DFT results

Task: estimate the HISS result for a neutral Hf vacancy in a sheet of Hf2ZrS2Se4 (27-atom cell) (remark: doubtful: the cell, or its vacuum, may be too small for this result).
Answer: calculated widest band gap in the vicinity of the Fermi level 1.572 eV

Task: estimate the HSE06 result for a silver atom occupying a zinc lattice site in ZnHgSe2 (space group I-42d, tetragonal) (1 in 8).
Answer: calculated widest band gap in the vicinity of the Fermi level 0.777 eV and calculated energy gap between occupied and unoccupied states 0.000 eV

Q: What does HSE06+D3(BJ) give for GaIn3Se4 (space group P1, triclinic)?
A: The calculated widest band gap in the vicinity of the Fermi level is 1.256 eV and the calculated energy gap between occupied and unoccupied states is 1.256 eV.

When Sr3V2O8 (R-3m) is measured, the optical gap is 3.85 eV (rhombohedral, fundamental absorption boundary, optical absorption).
Q: What does DSH give for Sr3V2O8 (space group R-3m)?
A: The calculated widest band gap in the vicinity of the Fermi level is 7.274 eV and the calculated energy gap between occupied and unoccupied states is 7.274 eV.

Task: estimate the r2SCAN result for a selenium atom occupying a tellurium lattice site (site 4 of 4) in Zn3HgTe4 (space group P1, triclinic) (1 in 16).
Answer: calculated widest band gap in the vicinity of the Fermi level 0.964 eV and calculated energy gap between occupied and unoccupied states 0.964 eV

Task: estimate the mBJ result for a carbon atom occupying a nitrogen lattice site (next to 1 Ge, 1 Hf and 2 Si) in HfGe3Si2N8 (space group C2/m, monoclinic) (1 in 16).
Answer: calculated widest band gap in the vicinity of the Fermi level 1.635 eV and calculated energy gap between occupied and unoccupied states 1.635 eV

Task: estimate the HISS result for a bismuth atom occupying an antimony lattice site (6-fold site) in LaSb5O12 (space group R-3m, rhombohedral) (1 in 10).
Answer: calculated widest band gap in the vicinity of the Fermi level 3.868 eV and calculated energy gap between occupied and unoccupied states 3.868 eV

Task: estimate the PBEsol result for neutral hydrogen in an interstitial position in AuRb3I2 (space group I4/mmm, tetragonal) (30-atom cell) (remark: doubtful).
Answer: calculated widest band gap in the vicinity of the Fermi level 1.504 eV

Task: estimate the HSE06 result for Ge (space group P43212).
Answer: calculated widest band gap in the vicinity of the Fermi level 0.968 eV and calculated energy gap between occupied and unoccupied states 0.968 eV

In experiments on undoped CdGeP2 (I-42d), the band gap is 1.72 eV.
Q: What does PBEsol0 give for Si substituting for Ge in chalcopyrite CdGeP2 (space group I-42d) (1 in 10)?
A: The calculated widest band gap in the vicinity of the Fermi level is 2.322 eV and the calculated energy gap between occupied and unoccupied states is 2.322 eV.

Task: estimate the HSE06 result for a nickel atom occupying a silver lattice site in AgBaSb (space group P63/mmc, hexagonal) (1 in 8).
Answer: calculated widest band gap in the vicinity of the Fermi level 0.312 eV and calculated energy gap between occupied and unoccupied states 0.000 eV

Q: What does r2SCAN give for a chlorine atom occupying an oxygen lattice site (next to 2 Bi and 1 In) in BiInO4 (space group P2/c, monoclinic) (1 in 16)?
A: The calculated widest band gap in the vicinity of the Fermi level is 1.631 eV and the calculated energy gap between occupied and unoccupied states is 0.000 eV.

As measured, undoped Ca2SnO4 (Pbam) has a band gap of 5.05 eV.
Q: What does GW (G0W0@r2SCAN) give for a vanadium atom occupying a tin lattice site in dicalcium stannate (Ca2SnO4) (space group Imma, orthorhombic) (1 in 4)?
A: The calculated widest band gap in the vicinity of the Fermi level is 2.515 eV and the calculated energy gap between occupied and unoccupied states is 2.515 eV.

Task: estimate the r2SCAN result for a neutral germanium antisite on the tellurium site (3-fold site) in SnGe4Se3Te2 (space group P1, triclinic) (30-atom cell).
Answer: calculated widest band gap in the vicinity of the Fermi level 0.581 eV and calculated energy gap between occupied and unoccupied states 0.000 eV

As measured, SiC (P63mc) has a band gap of 2.86 eV (8H, indirect, exciton gap).
Task: estimate the WC result for 8H-carborundum.
Answer: calculated widest band gap in the vicinity of the Fermi level 1.695 eV and calculated energy gap between occupied and unoccupied states 1.695 eV

Task: estimate the HSE06 result for Ga5Al3As7Sb (space group Pm).
Answer: calculated widest band gap in the vicinity of the Fermi level 1.136 eV and calculated energy gap between occupied and unoccupied states 1.136 eV